First-principles data

| compound | space group | experiment | functional | result |
|---|---|---|---|---|
| BP (boron monophosphide) | P6̄m2 | BP (F-43m): band gap 2.0 eV (300 K) | HSEsol | computed band gap 0.00 eV |
| Mo₂S₃Se | P3m1 | - | PBE0@PBE | computed smallest direct gap 2.632 eV |